{"compound": "SrB₂O₄", "space_group": "R3̄, no. 148", "method": "r2SCAN+rVV10", "mean atomic volume [Å^3/atom]": 13.4, "experiment": "SrB2O4 (Pbcn): volume = 12.26 Å³/atom (293 K, diffraction)"}
{"compound": "LaAgO₂", "space_group": "R3̄m, no. 166", "method": "r2SCAN", "r2SCAN electronic dielectric constant": 4.48}
{"compound": "Li2Si3O7", "space_group": "Aem2", "method": "r2SCAN+rVV10", "mean atomic volume [Å^3/atom]": 11.8, "experiment": "Li2Si3O7 (Pbcm): volume = 11.95 Å³/atom (298 K, diffraction)"}
{"compound": "LaLuHg₂", "space_group": "Fm3̄m, no. 225", "method": "anisotropic Eliashberg theory in PBEsol", "Tc (aniso. Eliashberg) [K]": 2.3}
{"compound": "Tl₄Te₃", "space_group": "I4̄3d, no. 220", "method": "r2SCAN+rVV10", "density [g/cm3]": 8.93, "energy relative to the most stable decomposition products [meV atom⁻¹]": 38, "cohesive energy of the solid [eV per atom]": 2.69, "N(EF) [per eV per atom]": 0.46}
{"compound": "Li₁₀Sc₃TeBr₁₇", "space_group": "I4̄c2, no. 120", "method": "r2SCAN", "magnetic moment per atom [Bohr magnetons per atom]": 0.00}
{"compound": "NaLaPd4", "space_group": "F-43m", "method": "r2SCAN", "density [g/cm3]": 8.62, "energy relative to the most stable decomposition products [meV atom⁻¹]": -23, "cohesive energy of the solid [eV per atom]": 4.20, "N(EF) [per eV per atom]": 0.51}
{"compound": "K₂LaNb₅O₁₅", "space_group": "P4/mbm, no. 127", "method": "r2SCAN", "magnetic moment per atom [Bohr magnetons per atom]": 0.00}